First-principles data

1. Sr3Ca3Si10 (C2): HSE12s density of states within about 0.4 eV of the Fermi level 0.317 states/eV per atom
2. Sn6NO (R-3, rhombohedral), on the lattice of V6NO: DFT-r2SCAN density of states within about 0.2 eV of the Fermi level 0.475 states/eV per atom
3. δ-AuSn (P63/mmc): optB88-vdW density of states within about 0.2 eV of the Fermi level 0.345 states/eV per atom, mean Fermi velocity 11.21 10⁵ m/s, shear modulus (Hill average) 18.49 GPa, Young's modulus (Hill average) 50.75 GPa, elastic constant C11 82.94 GPa, elastic constant C12 57.15 GPa; vs measured: Young's modulus = 71 GPa (resonance)
4. Nb4AlGeC2 (P-6m2, hexagonal): DFT-HSE06 formation energy -0.67 eV per atom
5. Mo2RhCo (P4/mmm, tetragonal): DFT-HSE06 elastic constant C13 176.6 GPa, elastic constant C33 530.6 GPa, elastic constant C44 189.9 GPa, Poisson's ratio (Hill average) 0.266, longitudinal speed of sound in a polycrystal 6.875 km/s, transverse speed of sound in a polycrystal 3.884 km/s
6. CrCdO2 (R-3m): TM magnetic moment 0.63 μB per atom
7. ordered SrS0.25Se0.75 (P4/mmm, tetragonal): DFT-PBEsol hole mass (harmonic mean over directions) 0.422 m_e
8. ScRu2 (Fd-3m, cubic): DFT-r2SCAN formation energy -0.37 eV per atom
9. Li2MgSn (F-43m, cubic): DFT-r2SCAN volume 19.5 Å³ per atom
10. LaPdPb (P-6m2), on the lattice of LaPdGa: SCAN+rVV10 calculated band gap 0.00 eV
11. CrAg5P (P4/mmm): MACE-MPA-0 (machine-learned potential) (remark: not the ground state) bulk modulus 76 GPa
12. CaCu2O3 (Pmmn, orthorhombic), +3% uniaxial strain along [100]: DFT-r2SCAN longest distance from Cu to its first shell of neighbours 2.101 Å, mean transverse strain -1.101 %
13. MoCo2Al3 (P4/mmm, tetragonal): DFT-r2SCAN formation energy -0.40 eV per atom
14. SrMg2Pt (Cmcm, orthorhombic): DFT-PBEsol volume 24.2 Å³ per atom
15. PbNiC2O6 (R-3m, rhombohedral): LDA+U calculated band gap 2.45 eV
16. Sc5Co (C2/m, monoclinic), -1% biaxial strain in the (001) plane: vdW-DF density of states within about 0.2 eV of the Fermi level 1.366 states/eV per atom